Simulation summary

monoclinic Zr3Hf3CN5 (Cm), under uniaxial strain of +2% in the [100] direction by PBE → lattice constant a 12.51 Å, lattice constant b 3.180 Å, lattice constant c 7.740 Å, density 10.12 g/cm³, mean distance to the nearest neighbour 2.275 Å, shortest distance from N to its first shell of neighbours 2.270 Å
rock salt HfN (Fm-3m) by RPBE → volume 12 Å³/atom; vs lab value: volume 11.53 Å³/atom (diffraction)
triclinic MnNaO2 (P-1), (001) in-plane biaxial strain of -3.6%, no out-of-plane cell relaxation by PET-OMat-S (machine-learned potential) → energy relative to the unstrained cell 27.01 meV/atom, mean in-plane stress, positive in tension -11.56 GPa
rhombohedral BiSbTe3 (R3m) by PBE+D3(BJ) → volume 33 Å³/atom
trigonal ordered Sn0.2Si0.8C (P3m1) by HSE06 → calculated smallest direct gap 3.195 eV
Bi2AsPO8 (C2), on the lattice of Au2AsPO8 by PBE → calculated band gap 3.5 eV
Sc2GaAlO6 (P-6m2) by mBJ → hole mass (harmonic mean over directions) 1.418 m_e
ZB GaAs by PET-OMat-S (machine-learned potential) → bulk modulus 59 GPa; vs lab value: bulk modulus 75 GPa (cubic)
tetragonal BiScO2Se (I4mm) by GW (G₀W₀@PBE) → calculated band gap 2.0 eV
tetragonal ordered PbZr0.5Ti0.5O3 (P4mm), under uniaxial strain of -1% in the [100] direction by MACE-MPA-0 (machine-learned potential) → energy relative to the unstrained cell 0.077 meV/atom, uniaxial stress, positive in tension 0.638 GPa
trigonal NbMnCl6 (P-31m) by MACE-MPA-0 (machine-learned potential) (remark: doubtful: it includes the strain energy of another functional's geometry) → energy of formation -1.3 eV/atom
rhombohedral ordered GaSe0.5S0.5 (R3m) by PBE+D3(BJ) → lattice constant a 3.694 Å, lattice constant c 23.40 Å, density 4.512 g/cm³, mean distance to the nearest neighbour 2.418 Å, shortest distance from Ga to its first shell of neighbours 2.382 Å, longest distance from Ga to its first shell of neighbours 2.458 Å
hexagonal Al4YTb (P6/mmm), (11-20)-plane biaxial strain: -2.4% by PBEsol → volume 20 Å³/atom
monoclinic KH2PO3Se (Cm) by PBEsol → mean distance from the Se site to its first shell of neighbours 2.135 Å
trigonal Al3NPAs (P3m1), (0001)-plane biaxial strain: +2% by MACE-MPA-0 (machine-learned potential) → lowest optical phonon at the zone centre (negative if imaginary) 85.68 cm⁻¹
monoclinic ordered KTa0.5Nb0.5O3 (Pm), (001)-plane biaxial strain: -4.5% by HSE06@PBE → calculated smallest direct gap 4.580 eV
trigonal PtCu4Co3 (P3m1) by SevenNet-0 (machine-learned potential) (remark: without LO-TO splitting) → top optical phonon 247 cm-1
rhombohedral Al3NO3 (R-3m) by AM05 → calculated band gap 4.2 eV
hexagonal BN by rev-vdW-DF2 → volume 9 Å³/atom; vs lab value: volume 9.04 Å³/atom (diffraction)
tetragonal NbAlSr2O6 (P4/mmm) by PET-OMat-S (machine-learned potential) → bulk modulus 163 GPa
CsCl-type RbI (Pm-3m), (001)-plane biaxial strain: -1% by PET-MAD-S 1.6+D3(BJ) (machine-learned potential) → volume 41 Å³/atom; vs lab value: unstrained RbI (Fm-3m): volume 49.47 Å³/atom (diffraction)
tetragonal AlRbH4 (I-4m2) by PBE → volume 18 Å³/atom
tetragonal AlAsO4 (I-4) by PET-OMAD-S (machine-learned potential) → volume 17 Å³/atom; vs lab value: AlAsO4 (P3121): volume 13.66 Å³/atom (diffraction)
LiNbO3-type TaLiO3 by PBEsol → volume 10 Å³/atom; vs lab value: volume 10.57 Å³/atom (293 K, diffraction)
Rb2LiBiCl6 (P4/mmm) by PBE+D3(BJ) → mean electron mass 0.20 m_e
trigonal TiZrNbO6 (P3m1) by PBE → lattice constant a 3.557 Å, lattice constant c 8.541 Å, density 5.819 g/cm³, mean distance to the nearest neighbour 2.110 Å
orthorhombic Sn5In (F222), (001)-plane biaxial strain: -1% by PBE → longest distance from In to its first shell of neighbours 3.195 Å, strain normal to the (001) plane 0.880 %
monoclinic Al2GaIn3N6 (Cm), under uniaxial strain of -2% in the [100] direction by PET-OMat-S (machine-learned potential) → volume 13 Å³/atom
wurtzite CdTe by PET-OMat-S (machine-learned potential) → bulk modulus 32 GPa; vs lab value: CdTe (F-43m): bulk modulus 43.7 GPa
triclinic NaBH8O7 (P-1) by PBE+D3(BJ) → volume 8 Å³/atom; vs lab value: volume 8.69 Å³/atom (diffraction)
rhombohedral SnSi6C7 (R3m), (11-20)-plane biaxial strain: -1% by PBE → mean electron mass 0.41 m_e
anti-NiAs-type NbN, starting from the NiAs-type structure by PBE → density 8.124 g/cm³, mean distance to the nearest neighbour 2.240 Å, lattice constant a 2.934 Å, lattice constant c 5.860 Å, shortest distance from Nb to another atom 2.240 Å; vs lab value: a = 2.968, c = 5.535 Å (δ (NbN II), hexagonal, X-ray powder diffraction); NbN (fcc, Fm-3m): density 8.4 g/cm³ (298 K)